Q: What does HSE give for cubic LiRbKAs (space group No. 216)?
A: The calculated E_g is 0.3 eV.

Q: What does HSE give for cubic MnPd2In (space group No. 225) (biaxial ε_∥ = -1.5%, (001) plane)?
A: The calculated E_g is 0.0 eV.

Task: estimate the r²SCANh result for LiAgTeBr6 (space group R3).
Answer: calculated E_g 3.2 eV

Task: estimate the DFT-LDA result for Ba2ZnTeO6 (space group Fm-3m).
Answer: calculated E_g 1.0 eV
As measured, Ba2ZnTeO6 (12-layer polytype, R-3m) has a band gap of 3.52 eV (powder, UV-visible absorption).

Q: What does HSE give for AgCu2Pt (space group Ama2)?
A: The calculated E_g is 0.0 eV.

Q: What does HISS+SOC give for tetragonal Zr3PbO8 (space group No. 121)?
A: The calculated E_g is 4.3 eV.

Task: estimate the HSE result for Y4CuZn (space group P4/mmm) (on the lattice of Y4AgZn).
Answer: calculated E_g 0.0 eV

Task: estimate the HSE03+SOC result for tetragonal NbRuNiAl (space group No. 119) (under 2 GPa).
Answer: calculated E_g 0.0 eV